K3Cu(CN)4 (R3c): calculated and measured properties

### Highest zone-center phonon (calculated without LO-TO splitting)
| source | value | notes |
|---|---|---|
| r2SCAN | 2145 cm⁻¹ | calculated |
| r2SCAN+D3(BJ)-ATM | 2148 cm⁻¹ | calculated |
| PBEsol | 2100 cm⁻¹ | calculated |
| measured | 2094 cm⁻¹ | polarized infrared spectroscopy |

### Density
| source | value | notes |
|---|---|---|
| r2SCAN+rVV10 | 2.15 g/cm³ | calculated |
| r2SCAN | 2.07 g/cm³ | calculated |
| measured | 2.03 g/cm³ | - |